First-principles data

Compound  Space group  System  Functional  Remark  Result  measured
triclinic B3RbS5  P1  -  GGA-PBEsol  -  electron effective mass 1.05 electron masses  -
trigonal AgBi2LaLi2  P-3m1  -  optB88-vdW  -  volume 24.4 Å³ per atom  -
rhombohedral BrI6Li  R-3m  -  HSE06  doubtful: it includes the strain energy of another functional's geometry  formation energy -0.44 eV per atom  -
Ta3W3Mo2  Cmm2  -  LDA  -  density of states within about 0.2 eV of the Fermi level 0.560 states/eV per atom  -
CrFeH  Pmma  +0.75% biaxial strain in the (100) plane  r²SCAN  -  lattice constant a 4.076 Å; lattice constant b 2.600 Å; lattice constant c 4.397 Å; density 7.759 g/cm³; mean distance to the nearest neighbour 1.812 Å; shortest distance from Cr to its first shell of neighbours 1.865 Å  -
LiBi  P63/mmc  -  vdW-DF-C09  -  mean Fermi velocity 6.525 10⁵ m/s  -
monoclinic Co2CuIr2PtSi6  Pm  -  r²SCAN  doubtful: the cells may differ in a second way, such as a distortion that only some of them made, so their differences needn't come from the stated change  formation energy -0.34 eV per atom  -
orthorhombic P14SnZn  Pnma  [010] axis strained uniaxially by +1.5%  r²SCAN  -  volume 21.3 Å³ per atom  -
monoclinic In3S4  C2/m  -  HSE06  without LO-TO splitting  highest zone-center phonon 293 cm⁻¹  -
trigonal Nb2O6Sr  P-31m  (0001) biaxial strain, ε_∥ = -2.4%, ε_⊥ = 0  GGA-PBEsol  -  mean in-plane stress, positive in tension -9.599 GPa  -
Co2PtCu  Pmmm  -  GGA-PBEsol  -  magnetic moment 0.94 μB per atom  -
orthorhombic GaMn4V3  Pmmm  -  MACE-MPA-0 (machine-learned potential)  -  lowest optical phonon at the zone centre (negative if imaginary) 134.8 cm⁻¹  -
cubic perovskite BaO3Si  Pm-3m  -  GGA-PBEsol  -  volume 10.8 Å³ per atom  -
rutile O2Sn  P42/mnm  [110] axis strained uniaxially by +0.8%  HSE06  -  mean transverse strain -0.102 %  -
BaPb2Nb2O8  R3m  -  HSE06  -  calculated band gap 4.93 eV  -
tetragonal CuPt3Rh  I4mm  -  r²SCAN  -  volume 14.5 Å³ per atom  -
orthorhombic Ba3Ga2Ge2  Immm  using the Ba3Al2Ge2 cell parameters  HSE06  -  density of states within about 0.2 eV of the Fermi level 0.282 states/eV per atom; shear modulus (Hill average) 23.83 GPa; Young's modulus (Hill average) 57.29 GPa; Poisson's ratio (Hill average) 0.202; longitudinal speed of sound in a polycrystal 3.520 km/s; transverse speed of sound in a polycrystal 2.150 km/s  -
monoclinic O4WZn  -  [001] axis strained uniaxially by -1%  SevenNet-0 (machine-learned potential)  -  volume 11.5 Å³ per atom  unstrained O4WZn (P2/c): volume 11.07 Å³/atom (293 K, diffraction)
orthorhombic AlAs4In5Sb2  Pmm2  under +1.8% shear between [010] and [100]  GGA-PBEsol  -  energy relative to the unstrained cell 0.473 meV/atom; shear stress 0.293 GPa  -
orthorhombic Al2CoFe2Ga2  Fmmm  -4.5% (001) biaxial strain  r²SCAN  -  density of states within about 0.2 eV of the Fermi level 0.382 states/eV per atom; energy relative to the unstrained cell 72.28 meV/atom; mean in-plane stress, positive in tension -22.00 GPa  -
YLuGe2O7  C2  -  BLYP  -  calculated smallest direct gap 3.974 eV  -
hexagonal C3In5N  P63mc  -  SOGGA11  -  formation energy 0.73 eV per atom  -
tetragonal AgSr5  P4/mmm  +1% (100) biaxial strain  TM  -  density of states within about 0.2 eV of the Fermi level 1.210 states/eV per atom  -
tetragonal AsAu2InSe4  I-4  -  MN15-L  doubtful  hole mass (harmonic mean over directions) 0.709 m_e  -
C6H12N2S4  P-1  at 1 GPa  rVV10  doubtful  electron effective mass 0.52 electron masses  -
corundum-type In2S3  -  under +1.8% shear between [11-20] and [1-100]  r²SCAN  -  calculated band gap 0.99 eV  unstrained In2S3 (I41/amd): band gap 2.12 eV (powder, optical characterisation)
VZr5C6  C2/m  -  PET-MAD-S 1.6 (machine-learned potential)  -  lowest optical phonon at the zone centre (negative if imaginary) 126.7 cm⁻¹  -
TbNiC2  Amm2  -  HSE06  -  magnetic moment 1.54 μB per atom  -
monoclinic In2S6Zr3  C2/m  -0.75% (010) biaxial strain  r²SCAN  -  longest distance from S to its first shell of neighbours 2.603 Å; strain normal to the (010) plane 0.301 %  -
cubic Pt3Rh  Pm-3m  -1.2% (001) biaxial strain  r²SCAN  -  lowest optical phonon at the zone centre (negative if imaginary) 125.1 cm⁻¹  -
trigonal Bi2S3  P31c  +1.6% (0001) biaxial strain  LDA  -  electron effective mass 0.26 electron masses  Bi2S3 (Pnma): electron mass 0.76 m_e (polycrystal, 3.4e+19 carriers per cm³, 295 K)
Pd2In  C2/m  -  PET-OMat-S (machine-learned potential)  -  formation energy -0.51 eV per atom  Pd2In (Pnma): formation enthalpy -181.2 kJ/mol (powder, 320 K, liquid-tin solution calorimetry)